First-principles data

Task: estimate the MACE-MPA-0 (machine-learned potential) result for SrNi3B (Imma).
Answer: formation energy -0.2 eV/atom

Task: estimate the PBEsol result for NaAgTe (Cmme) (remark: without LO-TO splitting).
Answer: highest zone-center phonon 206 cm-1

Q: What does PBEsol give for Ta2HfGe3C6 (P3m1)?
A: The elastic constant C33 is 338.9 GPa, the elastic constant C44 is 35.67 GPa, the Poisson's ratio (Hill average) is 0.329, the longitudinal speed of sound in a polycrystal is 5.597 km/s, the transverse speed of sound in a polycrystal is 2.825 km/s and the elastic Debye temperature is 398.2 K.

Q: What does PBEsol give for Hf3Si3N8 (R3) (+3% biaxial strain in the (0001) plane)?
A: The volume is 12 Å³/atom.

Task: estimate the OFR2 result for RbYbSe2 (R-3m) ((0001)-plane biaxial strain: +0.5%) (remark: 4f levels left out).
Answer: energy relative to the unstrained cell 0.360 meV/atom and mean in-plane stress, positive in tension 0.439 GPa

Task: estimate the LDA result for Cu3Pb (Pmmn).
Answer: calculated band gap 0.0 eV

Q: What does PBEsol give for CrCu2ZnN (P4/mmm)?
A: The formation energy is 0.1 eV/atom.

Task: estimate the MACE-MPA-0 (machine-learned potential) result for Cu2CaSiS3Se (Cm).
Answer: volume 21 Å³/atom

Q: What does PBEsol give for TaS2 (Pa-3) (remark: doubtful: it includes the strain energy of another functional's geometry)?
A: The energy relative to the P-6m2 structure is 438.3 meV/atom.

Task: estimate the r2SCAN result for Cr2FeGaN (P4/mmm) ((001)-plane biaxial strain: -1.2%).
Answer: density of states within about 0.2 eV of the Fermi level 0.670 states/eV per atom, spin polarisation near the Fermi level -14.34 %, largest spin moment on one atom 2.236 μB, orbital moment of the most magnetic element 0.061 μB, energy relative to the unstrained cell 2.939 meV/atom and mean in-plane stress, positive in tension -3.200 GPa

Task: estimate the SOGGA result for CoNiAg2 (P-6m2).
Answer: magnetic moment 0.5 μB/atom

Q: What does r²SCAN+rVV10 give for Ta2MnS2Se4 (P3m1) (collinear AFM, moments changing sign from one (0001) plane to the next) (remark: doubtful: it includes the strain energy of another functional's geometry)?
A: The energy relative to the ferromagnetic start is 0.40 meV per Mn atom.

Task: estimate the N12 result for CdGa4Sb4Se (R3m) ((0001)-plane biaxial strain: +0.8%).
Answer: volume 29 Å³/atom

Q: What does r2SCAN give for Ba3Ga4Sn2 (C2/m)?
A: The formation energy is -0.7 eV/atom.

Q: What does PET-MAD-S 1.6 (machine-learned potential) give for Ag5F4Br (I4/m)?
A: The formation energy is -1.0 eV/atom.

In the lab, Au (Fm-3m) shows a volume of 16.88 Å³/atom (293 K, diffraction).
Task: estimate the TPSS result for Au (I4/mmm).
Answer: volume 18 Å³/atom

Q: What does r²SCAN+SOC give for PdCuSn4 (P4/mmm) (+1.5% [001] uniaxial strain)?
A: The volume is 22 Å³/atom.

Task: estimate the PET-OMat-S (machine-learned potential) result for InNi3Sn3 (Cm) (remark: without LO-TO splitting).
Answer: highest zone-center phonon 233 cm-1

Task: estimate the PBEsol+DMFT result for TiO2(B) (C2/m) (+2.25% shear deformation between [001] and [010]).
Answer: largest lasting moment of a d shell in the paramagnet 0.014 μB and largest instantaneous moment of a d shell 1.176 μB

Q: What does r²SCAN-L give for MgAl2O4 spinel (+1.5% [111] uniaxial strain, lateral dimensions fixed)?
A: The calculated smallest direct gap is 5.648 eV.

Task: estimate the LDA result for AgVI4 (C2) (remark: doubtful).
Answer: electron effective mass 2.09 m_e

Q: What does r2SCAN give for CrB-type NbB (Cmcm) (ε_biax = +2.25% in the (001) plane, all other strains zero)?
A: The density of states within about 0.2 eV of the Fermi level is 0.250 states/eV per atom, the mean Fermi velocity is 5.786 10⁵ m/s, the energy relative to the unstrained cell is 22.00 meV/atom and the mean in-plane stress, positive in tension is 13.12 GPa.

Q: What does LDA give for C14H22Cl2Cu2N4O2 (P-1) (P = 6 GPa)?
A: The calculated band gap is 0.8 eV.

Q: What does PBEsol give for In4PAsSb2 (P-4m2)?
A: The calculated band gap is 0.0 eV.

Q: What does HSE06 give for Na2SnBrI3 (I4mm)?
A: The calculated smallest direct gap is 1.329 eV.

Measurements on BiSeI (Pnma) find a band gap of 1.29 eV (powder, diffuse reflectance).
Q: What does rev-vdW-DF2 give for BiSeI (P21/m)?
A: The calculated band gap is 1.2 eV.

Q: What does HSEsol give for a sheet of GaB3N2P2 (+2% uniaxial strain in its plane, at right angles to a shortest lattice vector, other dimensions held)?
A: The calculated band gap is 2.5 eV.

Task: estimate the PET-OMat-S (machine-learned potential) result for FePt5 (C2/m) ((100)-plane biaxial strain: -1%).
Answer: energy relative to the unstrained cell 2.151 meV/atom and mean in-plane stress, positive in tension -2.340 GPa

Q: What does RPA@r²SCAN give for WMoCo (Imm2) (remark: doubtful: it includes the strain energy of another functional's geometry)?
A: The formation energy is 0.3 eV/atom.

Task: estimate the r2SCAN result for tetragonal Cu2CdGeSe4 (-2.4% [110] uniaxial strain).
Answer: energy relative to the unstrained cell 3.159 meV/atom and uniaxial stress, positive in tension -1.757 GPa

Task: estimate the revTPSS result for pyrochlore Bi2Sn2O7 (Fd-3m).
Answer: onset of strong absorption (10 per μm) 3.562 eV, reflectance at 589 nm 19.39 %, refractive index at 589 nm 2.574, extinction coefficient at 589 nm 0.000, refractive index at 193 nm 1.834 and extinction coefficient at 193 nm 1.898

Task: estimate the rev-vdW-DF2 result for MoSeTe (P1).
Answer: density 7.118 g/cm³, mean distance to the nearest neighbour 2.615 Å, lattice constant a 6.765 Å, lattice constant b 7.021 Å, lattice constant c 7.515 Å and mean distance from the Mo site to its 8 nearest neighbours 2.714 Å